Calculated properties

Compound	Symmetry	Functional	Computed energy gap [eV]	experiment
AuSrAs	#194	HSE	0.0	-
germanium diphosphide	#36	GW (G0W0 from r2SCAN)	2.3	-
CoNbSi	#216	HSE	1.6	-
ZnTl2Br4	#72	r2SCAN+rVV10	3.4	-
NaGeBr3	#148	vdW-DF-cx	2.9	-
SrAl2O4	P21	PBE0	6.7	band gap = 6.5 eV
tetragonal bismuth oxybromide	-	DD-RSH-CAM with spin-orbit coupling	3.3	band gap = 2.64 eV (matlockite, indirect)
CoAgF5	#15	r²SCAN	0.6	-
sodium hexafluorozirconate	#225	HSE	8.1	-
AlO2H2F	#2	rev-vdW-DF2	5.4	-
silver tetrachlorogallate	#63	HSE	3.8	-
cristobalite-type phosphorus oxynitride	#24	HSE	6.7	-
Rb2Cs2OBr2	#139	r2SCAN+rVV10	1.2	-
Li2MgC2O6	#2	an optimally tuned hybrid	9.6	-
ordered Na0.5Li0.5LaS2	#166	HSE	3.1	-
Na3HTe	Pm-3m	HSE	3.5	-
TeS2	C2	DD-r2SCANH with spin-orbit coupling	1.8	-
Cs3Mg2F7	I4/mmm	r²SCAN	7.5	-
Al2Mg7O10	#12	r2SCANh	5.6	-
KPt2ScS6	C2/m	r²SCAN	1.8	-
orthorhombic lithium superoxide	-	HSE	2.3	-
UGdO4	#141	GGA-PBE	0.0	-
lithium metaborate	#122	r2SCAN0	10.5	LiBO2 (P21/c): optical gap = 7.56 eV (vacuum-UV transmission cutoff)
MgRb2Br4	#139	HSE	5.0	-